First-principles data

Crystal & Symmetry & System & Functional & Result & lab value \\
\hline
cesium tin(IV) iodide & Fm-3m & +2% [001] uniaxial strain & DFT (PBEsol) & strain energy E_s 0.297 meV per atom; uniaxial stress (+ tensile, − compressive) 0.162 GPa & - \\
orthorhombic magnesium germanium nitride & - & - & vdW-DF-cx & harmonic mean of the directional hole effective masses 0.530 m_0 & - \\
bismuth oxyselenide & I4/mmm & -1.5% [001] uniaxial strain & DFT (PBE) & average volume per atom 19 A^3/atom & unstrained Bi2O2Se (I4/mmm): volume = 18.49 Å³/atom (diffraction) \\
hafnium disulfide & P6_3mc & - & PBE+D3(BJ) & C33 41.01 GPa; C44 7.78 GPa; Poisson's ratio (Hill) 0.245 & - \\
Mg3S5TeZn3 & P3m1 & - & DFT (r2SCAN) & harmonic mean of the directional hole effective masses 0.331 m_0 & - \\
α-PbO2-type SnO2 & Pbcn & -1.5% uniaxial strain along [100] & DFT (r2SCAN) & lattice constant a 4.660 Å; cell length b 5.781 Å; c 5.264 Å; ρ 7.058 g cm⁻³; nearest-neighbor distance averaged over all atoms 2.033 Å; d_min(Sn–first shell) 2.033 Å & SnO2 (Pbcn): a = 4.714, b = 5.727, c = 5.214 Å (powder, X-ray diffraction, on the paper's own axes); unstrained SnO2 (cassiterite, P42/mnm): density = 7 g/cm³ (synthetic) \\
MoS4Ti & P-6m2 & -3% equibiaxial strain in (0001) & PBE+D3(BJ) & average volume per atom 17 A^3/atom & - \\
Ge2Pd4Si3 & Amm2 & - & LDA+SOC & theoretical E_g 0.0 eV & - \\
Co2PdSi6 & P-3m1 & -1.5% equibiaxial strain in (10-10) & DFT (LDA) & mean density of states in a window of roughly ±0.2 eV centred on E_F 0.273 states/eV per atom; strain energy E_s 3.983 meV per atom; avg. in-plane stress (+ = tension) -2.679 GPa & - \\
LaRhGe3 & I4mm & - & PET-OMat-S (machine-learned potential) & average volume per atom 20 A^3/atom & - \\
silver ferrite & Cmcm & +3% [100] uniaxial strain & vdW-DF-C09 & largest local magnetic moment (spin contribution) 3.813 μ_B & - \\
2H-copper indium oxide & - & - & MACE-MPA-0 (machine-learned potential) & lowest zone-centre optic mode frequency (negative when imaginary) 32.96 cm^-1 & - \\